Computed values

| formula | symmetry | system | functional | remark | top zone-centre optical mode [cm^-1] | measured |
|---|---|---|---|---|---|---|
| rubidium yttrium oxide (RbYO<sub>2</sub>) | P6<sub>3</sub>/mmc | - | DFT (r2SCAN) | without LO-TO splitting | 513 | - |
| magnesium metastannate | P2<sub>1</sub>/m | - | r2SCAN+D3(BJ) | without LO-TO splitting | 768 | - |
| omega-titanium | - | uniaxial [0001] strain of +0.75% | PET-MAD-S 1.6 (machine-learned potential) | without LO-TO splitting | 215 | - |
| D019 MoRh<sub>3</sub> | - | - | hybrid DFT (HSE06) | without LO-TO splitting | 238 | - |
| intermetallic Hf<sub>4</sub>Cr | I4/m | under 6 GPa pressure | DFT (r2SCAN) | without LO-TO splitting | 239 | - |
| zirconium disulfide | P6<sub>3</sub>mc | (0001) plane strained biaxially by -4.5% | HSE06+D3 | without LO-TO splitting | 397 | unstrained ZrS2 (1T trigonal (phase I), P-3m1): highest zone-centre phonon 332.7 cm⁻¹ (powder, Raman scattering) |
| cerium tin oxide (CeSnO<sub>4</sub>) | P4/mmm | (001) biaxial strain, ε<sub>∥</sub> = -4.5%, ε<sub>⊥</sub> = 0 | hybrid DFT (HSE06) | without LO-TO splitting | 700 | - |
| platinum(II) sulfide | P4<sub>2</sub>/m | under uniaxial strain of -4.5% in the [110] direction, other dimensions fixed | GFN1-xTB (tight binding) | without LO-TO splitting | 407 | - |